Simulation summary

crystal  symmetry  system  measured  functional  remark  result
ordered Ba0.5Ca0.5S  P6_3/mmc  -  -  AM05  -  ⟨ε_∞⟩ 5.088; static refractive index n(0) averaged over directions 2.256; birefringence (n_e − n_o) 0.098
monoclinic silicon arsenide  -  at a pressure of 3 GPa  -  SCAN+rVV10  -  cell volume per atom 20.9 A^3/atom
Mo (molybdenum)  Im-3m  -  volume = 15.58 Å³/atom (diffraction)  LAK  -  cell volume per atom 16.3 A^3/atom
BiSbNb2O8  I-4  -  -  MS-B86bl  doubtful: the cell and its end members may not have kept one structure  mixing energy relative to BiNbO4 and SbNbO4 in the I41/a structure 2.499 meV per atom
PdMg2H4  I4/mmm  -  -  LAK  -  density of states within about 0.2 eV of the Fermi energy 0.100 states/eV per atom
Ti2Co  I4/mmm  at 4 GPa  Ti2Co (Fd-3m) at ambient pressure: band gap = 0 eV (a metal, no gap)  r2SCAN+rVV10  -  calculated electronic band gap 0.00 eV
BiMg4Sr2Sb3  Amm2  -  -  r2SCAN+rVV10  doubtful  effective mass of electrons 0.31 m_0
Pt4Sb  I4/m  -  -  LDA  -  density of states within about 0.2 eV of the Fermi energy 0.910 states/eV per atom
ordered Mg0.25Zn0.75Se0.75Te0.25  Cm  -  -  PBEsol  doubtful  static dielectric constant κ 10.0
Ag2GeTe3  Cmc21  -  -  AM05  doubtful: it includes the strain energy of another functional's geometry  formation enthalpy -0.04 eV per atom
Hf3GeO8  C2/m  -  -  HSE06  -  calculated minimum vertical band gap 4.076 eV
Fe4W  I4/mmm  -  -  HSE06  -  calculated electronic band gap 0.00 eV